formula	space group	system	experimental value	functional	result
vacancy-ordered double perovskite Rb2PtCl6	Fm-3m	-0.5% biaxial strain in the (001) plane	unstrained Rb2PtCl6 (Fm-3m): refractive index 1.817 (powder, at 589 nm, grain immersion in white light)	PBEsol	lowest optical-branch frequency at the BZ center (negative for an imaginary mode) 43.12 cm-1; direction-averaged optical dielectric constant 3.363; direction-averaged n(0) 1.834; birefringence (n_e − n_o) -0.001
Be2Sn2P3As	C2	-	-	PET-OMAD-S (machine-learned potential)	lowest optical-branch frequency at the BZ center (negative for an imaginary mode) 91.98 cm-1
hexagonal BaZn2Si	P63/mmc	-	-	PBEsol	lowest optical-branch frequency at the BZ center (negative for an imaginary mode) 60.52 cm-1
tetragonal ordered Sn0.25Ge0.75	P-4m2	-	-	PBEsol	lowest optical-branch frequency at the BZ center (negative for an imaginary mode) 61.13 cm-1
rhombohedral Ti3Ru4Zn	R-3m	-	-	PET-OMat-S (machine-learned potential)	lowest optical-branch frequency at the BZ center (negative for an imaginary mode) 127.3 cm-1
monoclinic BaMg3Ge8O20	Pm	-	-	rigid-ion Morse (force field)	lowest optical-branch frequency at the BZ center (negative for an imaginary mode) -70.65 cm-1
rhombohedral GdCuF6	R-3m	-	-	r2SCAN	lowest optical-branch frequency at the BZ center (negative for an imaginary mode) -96.29 cm-1
tetragonal MoSiC2	P-4m2	at 2.5 GPa	-	r2SCAN	lowest optical-branch frequency at the BZ center (negative for an imaginary mode) 211.1 cm-1